DFT results

Zr4N4Cl3I, free-standing 2D crystal by r2SCAN -> conduction-band effective mass 0.35 mₑ
corundum-type Ga2O3 by PBE+D3 (remark: doubtful: it includes the strain energy of another functional's geometry) -> formation energy -1.89 eV per atom [observed: Ga2O3 (C2/m): formation enthalpy -1089 kJ/mol (298 K, Kubaschewski thermochemical tables)]
MgCdZn2S4 (space group P3m1) by PBEsol -> mean atomic volume 21.4 Å3/atom
InGaAl2O6 (space group R3, no. 146) by r2SCAN -> conduction-band effective mass 0.33 mₑ
HfWTi2O8 (space group Cmm2, no. 35), In substituting for Ti (site 2 of 2), 1-in-4 replacement by PBEsol -> unit-cell edge length a 6.638 Å, lattice constant b 6.744 Å, c 6.135 Å, average nearest-neighbor distance at the 6-coordinate dopant site 2.160 Å, ΔV_atom/V_atom 2.795 %
ordered Ge1.5Si1.5N4 (space group Cc, no. 9), C substituting for N (site 5 of 8), 1-in-16 replacement by PBEsol -> unit-cell edge length a 8.006 Å, lattice constant b 13.87 Å, c 5.827 Å, average nearest-neighbor distance at the 3-coordinate dopant site 1.855 Å, ΔV_atom/V_atom 1.067 %
ordered Mg0.5Zn0.5O (space group Cmmm, no. 65) by PBE -> unit-cell edge length a 7.868 Å, lattice constant b 7.890 Å, c 3.299 Å
KYF4 (space group R-3m, no. 166) by PBEsol (remark: without LO-TO splitting) -> highest Γ-point phonon frequency 448 cm⁻¹
MgAl2O4 (space group R3m), F substituting for O (site 2 of 4), 1 in 16 by LDA -> calculated maximum gap around the Fermi energy 3.797 eV, calculated E_LUMO − E_HOMO 0.000 eV
HfSiC2 (space group R3m), (11-20) surface, 5.0 Å film by GLLB-SC -> calculated lowest direct bandgap 0.812 eV
AuIn4 (space group C2/m, no. 12) by PBEsol -> unit-cell edge length a 6.165 Å, lattice constant b 3.560 Å, c 11.09 Å, D_calc 9.092 g cm⁻³, ⟨d_NN⟩ 2.926 Å, conventional unit cell angle β 100.1 degrees
Rb2B2SeS5 (space group P21, no. 4) by HSE06@PBE -> calculated band gap 3.18 eV
Ge4ZrNbTi2O16 (space group I222) by PBEsol -> mean atomic volume 11.6 Å3/atom
Au3PS3 (space group R3c, no. 161) by HSE06@PBE -> calculated band gap 2.29 eV
TaNb2N3 (space group P-6m2, no. 187), neutral vacant Ta site, 24-atom supercell, referenced to the pure elements by LAK (remark: doubtful: it includes the strain energy of another functional's geometry) -> ΔE_f 3.36 eV
InBi(100) (space group P4/nmm, no. 129), film thickness 9.8 Å by WC (remark: doubtful) -> DOS within ~0.2 eV of E_F 0.396 states/eV per atom
Li4MoCrO8 (space group Amm2, no. 38), Mg substituting for Li (site 1 of 3), 1-in-8 replacement by PBEsol -> unit-cell edge length a 6.323 Å, lattice constant b 5.845 Å, c 8.556 Å, average nearest-neighbor distance at the 4-coordinate dopant site 2.014 Å, ΔV_atom/V_atom 1.349 %
wurtzite CdTe (space group P63mc, no. 186), neutral Te-on-Cd antisite defect, Te-rich environment, 36 atoms per supercell by PBEsol (remark: doubtful: it includes the strain energy of another functional's geometry) -> ΔE_f 1.48 eV
GaSe, free-standing 2D crystal by PBE -> CBM depth below vacuum 3.79 eV
MoTe2 (space group Pa-3, no. 205) by r2SCAN -> calculated band gap 0.00 eV [observed: MoTe2 (P63/mmc): band gap 1.0 eV (single crystal, resistivity versus temperature)]
InScTe3 (space group Cm, no. 8), free-standing 2D crystal, 1 monolayer by PBE+D3(BJ) -> formation energy -0.60 eV per atom
zinc-blende Si0.5Ge0.5 by HSE06 -> calculated maximum gap around the Fermi energy 1.154 eV, calculated E_LUMO − E_HOMO 1.154 eV [observed: Si0.5Ge0.5 (alloy, amorphous): optical gap 1.43 eV (film, hydrogenated a-Si,Ge:H, about 50 at.% Ge, magnetron sputtered, Tauc plot)]
monoclinic CrCl3 by SCAN -> magnetic moment per atom 0.75 μB/atom [observed: CrCl3 (rhombohedral low-temperature phase, R-3): saturation moment per atom 0.75 μB (in a saturating field, 2 K, magnetization)]
Mg3HgSTe3(11-20) (space group P3m1, no. 156), film thickness 11.1 Å by PW91 -> CBM depth below vacuum 3.49 eV